Computed values

compound & space group & case & method & remark & theoretical largest eigenvalue gap in the neighborhood of the Fermi level [eV] & theoretical HOMO-LUMO energy gap ΔE$_{HL}$ [eV] & measured \\
\hline
2H-WSSe & P63mc & - & GFN1-xTB (tight binding) & doubtful: it relaxed to a cell whose proportions differ from the given one's by over 8% & 1.520 & 1.520 & WSSe (P3m1): optical gap 1.9 eV (film, 1 layer, 0 K, photoluminescence) \\
magnesium monosulfide (MgS) & P6$_{3}$mc & Ag replacing Mg (site 1 of 2), 1 in every 16 substituted & DFT-PBEsol & doubtful: the moment doesn't fit the electron count, so bands are partly filled on this k-mesh & 2.622 & 0.000 & - \\
rhombohedral lanthanum aluminium oxide & R$\bar{3}$c & - & DFT-PBEsol & - & 3.943 & 3.943 & band gap 5.6 eV (single crystal, optical measurement) \\
3C-germanium carbide & - & P replacing C, P doping level: 12.5% & GFN1-xTB (tight binding) & - & 0.941 & 0.000 & - \\
titanium(IV) oxide-II & - & - & B3LYP & - & 4.471 & 4.471 & TiO2 (Pbcn): optical gap 3.18 eV (nanostructure, roughly, taken as an indirect gap, at an unstated temperature, by EELS and diffuse reflectance, on a nanocrystalline powder) \\
lithium hexafluorophosphate (LiPF$_{6}$) & R$\bar{3}$ & Sb replacing P, 1 in every 4 substituted & DFT-r2SCAN & - & 6.293 & 6.293 & - \\
Na$_{4}$BaS$_{2}$I$_{2}$ & P4/mmm & - & PBE+D3 & - & 2.057 & 2.057 & - \\
tetragonal yttrium oxide chloride & - & - & HSE06@PBE & - & 6.705 & 6.705 & - \\
InAlP2 & P3m1 & Si substituting for P (next to 1 Al and 3 In), 1 in 18 & PW91 & - & 1.136 & 0.000 & Al0.5In0.5P (alloy, F-43m): smallest direct gap 2.61 eV (film, 6e+17 carriers per cm³, p-type cladding layer in laser structure, photoreflectance) \\
Mg$_{6}$S$_{2}$Se$_{3}$Te & P3m1 & Cl replacing S (site 1 of 2), 1 in every 6 substituted & DFT-HSE06 & - & 1.653 & 0.000 & - \\
HfSnS2Se2 & P3m1 & - & HSEsol & - & 1.260 & 1.260 & - \\
ScGe2SbTe5 & P3m1 & neutral Te vacancy (next to 6 Ge), 36-atom cell & DFT-HSE06 & - & 0.502 & 0.502 & - \\